Simulation summary

[DFT-PBEsol] orthorhombic Al1 Ga1 Sb2 (C222): volume = 22.8 Å^3/atom
[DFT-PBEsol] orthorhombic Cu2 Nb1 Ru2 Ta1 Ti2 (Pmmm), 1/1 SL: average DOS within approximately ±0.4 eV of the Fermi level = 0.759 states/eV per atom
[rigid-ion Morse (force field)] tetragonal Ba1 O6 Sn1 Sr1 Zr1 (P4/mmm), 2/2 SL: arithmetic mean of the Voigt and Reuss shear moduli = 97.45 GPa, modulus of elasticity (Hill average) = 244.9 GPa, stiffness matrix element C11 = 335.3 GPa, stiffness matrix element C12 = 85.21 GPa, stiffness matrix element C13 = 85.11 GPa, stiffness matrix element C33 = 326.3 GPa
[DFT-PBEsol] orthorhombic Co1 Fe1 Ni1 Pt1 (Pmmm): net spin moment = 1.38 μ_B/atom; vs lab value: Fe0.25Co0.25Ni0.25Pt0.25 (alloy, Fm-3m): saturation moment per atom 1.456 μB (50 K, isothermal magnetization curve)